DFT results

compound & space group & system & experiment & functional & remark & result \\
\hline
rhombohedral F1 Lu1 S1 & R-3m, rhombohedral & - & volume 18.72 Å³/atom (diffraction) & HSE06 & - & average volume per atom 19 Å^3/atom \\
30 nm of Ge with 4×10²⁰ cm⁻³ Ga on 1×10¹⁷ cm⁻³ P, after 0.004 s at 850 °C & - & - & - & VASP (LDA) & - & active surface doping concentration 38.1 10¹⁹ cm⁻³ \\
(2/3 CH3 + 1/3 SiH3)/Si(111) (ε = −2.5%) & - & - & - & our DFT code (LDA) & counted from the hydrogen-terminated face & change in surface stress (Δf) -0.384 N/m \\
(110)-oriented tetragonal Cu1 Te2 Zn1 surface & I-42d, tetragonal & - & - & PBE & - & electron work function 5.3 eV \\
orthorhombic Pd2 Pt1 Sn3 & Cmcm, orthorhombic & - & - & r2SCAN & - & average volume per atom 20 Å^3/atom \\
NaLiWO4 & P4122 & - & - & DD-r2SCANH with spin-orbit coupling & - & computed energy gap 8.5 eV \\
HfO2: monoclinic HfO2 with 2 N and 1 O added, structure 1a75b0 & - & - & - & r2SCAN & - & energy relative to the starting structure -3.92 eV \\
BaAu2 & P6/mmm & (10-12) surface & - & PBE & - & electron work function 3.1 eV \\
orthorhombic Mg1 O4 Te1 & Cmmm, orthorhombic & - & - & HSE06 & - & computed smallest direct gap 2.80 eV \\
(10-10)-oriented 2H-copper indium oxide surface & P6_3/mmc, hexagonal & against: TiO2 & - & HSE06, with the vacuum from r2SCAN+rVV10 & - & ionization energy (HSE06) 5.86 eV; HSE06 electron affinity 4.13 eV \\
(101)-oriented monoclinic Ge4 Ni3 Tc1 surface & Pm, monoclinic & - & - & RPBE & - & Ead of H using RPBE -0.17 eV \\
defect of charge +2 formed by adding 1 F, 3 Si and 1 H to silicon (geometry 421228) & - & - & - & our DFT code (PBEsol) & - & energy relative to the starting structure 0.00 eV \\
hexagonal Al2 Ba2 Be4 O9 & P-62c, hexagonal & - & - & r2SCAN & - & computed energy gap 4.6 eV \\
Si with 5% Ge, doped with 10^15.4 cm⁻³ Ga, grown at 700 °C & - & - & - & VASP (PBEsol with hybrid band edges) & in holes, at the solubility limit & log10 of the doping limit per cubic centimeter 19.01 \\
crystal of BAs with beryllium doping of 10^18.2 per cm³, thermally annealed at 575 °C following 825 °C growth at anion share 1 under hydrogen at 10^−3.5 bar & - & - & - & VASP (PBEsol) & in holes, at the solubility limit & log10 of the doping limit per cubic centimeter 19.72 \\
tetragonal As2 Rb1 Rh2 & I4/mmm, tetragonal & - & - & r2SCAN+rVV10 & - & ΔEf -0.7 eV atom⁻¹ \\
orthorhombic Al3 Mo1 & Immm, orthorhombic & - & Al3 Mo1 (Cm): volume 15.11 Å³/atom (diffraction) & r2SCAN & - & average volume per atom 15 Å^3/atom \\
Li2SiO3 & Cmc21 & - & density 2.52 g/cm³ & PBEsol & - & density 2.54 g/cm^3 \\
hexagonal Ce1 Ga3 Pd2 & P6/mmm, hexagonal & U: 5, valence: 3 & - & r2SCAN+U, with Ce³⁺ and U = 5 eV & - & highest filled 4f level in r2SCAN+U -2.9 eV; position of the lowest unoccupied 4f level (r2SCAN+U) 3.0 eV \\
tetragonal Br1 Cl3 Pb1 & I4mm, tetragonal & - & - & rev-vdW-DF2 & - & density 4.51 g/cm^3; signed distance to the hull of all other phases (positive above) 283 meV per atom \\
YCuTe2 & P3m1 & - & - & r2SCAN+rVV10 & - & density 6.08 g/cm^3; signed distance to the hull of all other phases (positive above) 30 meV per atom; E_coh 4.40 eV atom⁻¹ \\
NiPtSi & Pnma & (112) surface, no spin & - & r2SCAN & - & electron work function 5.1 eV \\
Nd2NiGe3 & Pmm2 & (111) surface & - & RPBE & - & DFT-RPBE energy of side-by-side CH4 dissociation products 0.42 eV \\
Zn-doped GaAs (10^20.7 cm⁻³) grown at 900 °C with an anion share of 0.6 & - & - & - & VASP (PBEsol) & - & log₁₀(p/cm⁻³) 20.70; log₁₀(solubility/cm⁻³) 20.81; dopant chemical potential relative to saturation -0.0789 eV \\